Benchmark for CeRuPO (P4/nmm)

### Band gap
| source | value | notes |
|---|---|---|
| r2SCAN+rVV10 | 0.00 eV | calculated |
| DFT (r2SCAN) | 0.00 eV | calculated |
| DFT (PBEsol) | 0.00 eV | calculated |
| DFT-LDA | 0.00 eV | calculated |
| DFT (PBE) | 0.00 eV | calculated |
| expt. | 0 eV | ZrCuSiAs type, a metal, no gap |

### Lattice constant a
| source | value | notes |
|---|---|---|
| DFT (PBEsol) | 3.971 Å | calculated |
| DFT (PBE) | 4.016 Å | calculated |
| expt. | 4.027 Å | tetragonal ZrCuSiAs type, powder XRD |
| expt. | 4.026 Å | powder |
| expt. | 4.028 Å | tetragonal ZrCuSiAs type, powder X-ray diffraction |

### Net moment
| source | value | notes |
|---|---|---|
| DFT (r2SCAN) | 0.18 μB/atom | calculated |
| DFT (PBE) | 0.254 μB/atom | calculated |
| DFT-LDA | 0.12 μB/atom | calculated |
| r2SCAN+rVV10 | 0.17 μB/atom | calculated |
| DFT (PBEsol) | 0.137 μB/atom | calculated |
| expt. | 0.3 μB | saturation moment per atom, tetragonal ZrCuSiAs type, single crystal, in a saturating field, in the basal plane, magnetization |
| expt. | 0.107 μB/atom | the saturation moment along c, smaller than in the basal plane, at 2 K, by magnetisation measurements, on a single crystal |